First-principles data

According to HSE06, tetragonal MgSO4 (No. 141) has a volume per atom of 10.3 Å^3/atom. Experimentally, MgSO4 (Pnma) has a volume of 11.39 Å³/atom (300 K, diffraction).
According to r2SCAN, Na5SbO5 (C2/m) has a volume per atom of 12.9 Å^3/atom.
At the r2SCAN level, hexagonal WRe3N (No. 186) shows a volume per atom of 12.9 Å^3/atom.
According to r2SCAN, orthorhombic Ti5GeAs2 (No. 63) has a volume per atom of 15.9 Å^3/atom.
According to r2SCAN+rVV10, rhombohedral CsK2Ag3Bi2 (No. 166) has a volume per atom of 32.8 Å^3/atom.
At the r2SCAN+U level, rhombohedral ZnCr2TcO6 (No. 146) shows a volume per atom of 10.2 Å^3/atom.
At the r2SCAN level, cubic CeB6 (No. 221) shows a volume per atom of 10.0 Å^3/atom. In experiments on CeB6 (Pm-3m), the volume is 10.11 Å³/atom (100 K, diffraction).
According to r2SCAN, tetragonal YPdCdGe2 (No. 119) has a volume per atom of 19.4 Å^3/atom.
At the r2SCAN+U level, orthorhombic AgCoF3 (No. 65) shows a volume per atom of 12.3 Å^3/atom.
According to PBE, hexagonal YSF (No. 194) has a volume per atom of 20.1 Å^3/atom. In the lab, it shows a volume of 19.75 Å³/atom (diffraction).
According to r2SCAN, tetragonal W5Si2B (No. 140) has a volume per atom of 13.5 Å^3/atom.
At the r2SCAN level, orthorhombic CdSeO4 (No. 63) shows a volume per atom of 14.3 Å^3/atom.
According to r2SCAN, cubic Be6As3P (No. 206) has a volume per atom of 14.4 Å^3/atom.
At the r2SCAN level, tetragonal KMgHg6 (No. 123) shows a volume per atom of 27.8 Å^3/atom.
According to HSE06, cubic MgWO4 (No. 216) has a volume per atom of 26.0 Å^3/atom. In the lab, MgWO4 (P2/c) shows a volume of 10.98 Å³/atom (diffraction).
According to PBE, orthorhombic CsNbTeO6 (No. 74) has a volume per atom of 15.8 Å^3/atom.
At the HSE06 level, hexagonal SrAgP (No. 194) shows a volume per atom of 23.6 Å^3/atom.
According to r2SCAN+rVV10, orthorhombic Cs3Co2Al4F21 (No. 20) has a volume per atom of 14.1 Å^3/atom.
At the r2SCAN level, Ba2CuSbO6 (Fm-3m) shows a volume per atom of 13.2 Å^3/atom.
According to r2SCAN, PbFCl-type CaBrF (No. 129) has a volume per atom of 20.7 Å^3/atom.
According to r2SCAN+rVV10, trigonal CsBiF4 (No. 164) has a volume per atom of 19.4 Å^3/atom.
At the r2SCAN+rVV10 level, orthorhombic RbAc2CuSe4 (No. 63) shows a volume per atom of 31.3 Å^3/atom.
At the PBE level, zinc-blende CuBr shows a volume per atom of 23.4 Å^3/atom. In experiments on it, the volume is 23.09 Å³/atom (diffraction).
At the r2SCAN+rVV10 level, orthorhombic Rb2Mn3Se4 (No. 72) shows a volume per atom of 27.1 Å^3/atom.